{"compound": "AuGaSe2", "space_group": "P42/m", "method": "rev-vdW-DF2", "calculated largest spacing between adjacent energy levels near the Fermi level [eV]": 2.281, "calculated energy gap between occupied and unoccupied states [eV]": 2.281}
{"compound": "Sc2GeSb2Te7", "space_group": "P-3m1", "system": "neutral Ge-on-Sb antisite, 36-atom cell", "method": "HSE06", "calculated largest spacing between adjacent energy levels near the Fermi level [eV]": 0.472, "calculated energy gap between occupied and unoccupied states [eV]": 0.000}
{"compound": "Ge5Si", "space_group": "P2/m", "system": "neutral Si interstitial, 72-atom cell", "method": "HSE06", "calculated largest spacing between adjacent energy levels near the Fermi level [eV]": 0.693}
{"compound": "RbKHgTe", "space_group": "No. 216", "method": "DD-r2SCANH", "calculated largest spacing between adjacent energy levels near the Fermi level [eV]": 2.982, "calculated energy gap between occupied and unoccupied states [eV]": 2.982}
{"compound": "eulytite (bismuth orthosilicate)", "system": "S-on-O substitution (S_O), site fraction 1/24", "method": "RS-DDH", "calculated largest spacing between adjacent energy levels near the Fermi level [eV]": 5.484, "calculated energy gap between occupied and unoccupied states [eV]": 5.484, "measured": "undoped Bi4Si3O12 (I-43d): optical gap 4.35 eV (single crystal, transmission cut-off wavelength)"}
{"compound": "Y2H2ClI3", "space_group": "No. 156", "system": "neutral H-site vacancy (V_H) (site 1 of 2), 32-atom simulation cell", "method": "rVV10", "calculated largest spacing between adjacent energy levels near the Fermi level [eV]": 1.649, "calculated energy gap between occupied and unoccupied states [eV]": 0.433}
{"compound": "Na2PdH4", "space_group": "No. 139", "system": "neutral Na-site vacancy (V_Na), 28-atom simulation cell", "method": "HSE06", "calculated largest spacing between adjacent energy levels near the Fermi level [eV]": 3.105, "calculated energy gap between occupied and unoccupied states [eV]": 0.000, "total magnetization of the cell [Bohr magnetons]": 1, "maximum atom-resolved spin moment [Bohr magnetons]": 0.195}
{"compound": "InAl5AsSb5", "space_group": "P3m1", "method": "PBEsol", "calculated largest spacing between adjacent energy levels near the Fermi level [eV]": 0.478, "calculated energy gap between occupied and unoccupied states [eV]": 0.478}